Simulation summary

According to PET-MAD-S 1.6 (machine-learned potential), As₂PbS₄ [Pnma] has an average volume per atom of 23.9 Å³/atom. As measured, As2PbS4 (Pnma) has a volume of 23.16 Å³/atom (diffraction). At the DFT-PBEsol level, Sb2B3N5 [R3m] (+1% uniaxial strain along [0001]) shows an average volume per atom of 9.5 Å³/atom. According to DFT-PBEsol, spinel In₂MgS₄ has an average volume per atom of 22.2 Å³/atom. When it is measured, the volume is 21.80 Å³/atom (diffraction). At the SevenNet-l3i5 (machine-learned potential) level, Li₂MnO₂ [P3̄m1] (under uniaxial strain of +1.5% in the [0001] direction) shows an average volume per atom of 9.7 Å³/atom. As measured, unstrained Li2MnO2 (P-3m1) has a volume of 9.38 Å³/atom (diffraction). According to DFT (LDA), AgLiS [Cmcm] (under biaxial strain of +1% in the (010) plane) has an average volume per atom of 17.3 Å³/atom. According to DFT-PBE, CoFe₃Ni₈ [P2/m] (under uniaxial strain of +1.5% in the [001] direction) has an average volume per atom of 11.2 Å³/atom. At the Stillinger-Weber (force field) level, Cd5ZnS5Se [P3m1] (at 1.5 GPa) shows an average volume per atom of 23.9 Å³/atom. According to DFT-PBE, N₂TaV [P4/mmm] (remark: not the ground state) has an average volume per atom of 10.0 Å³/atom.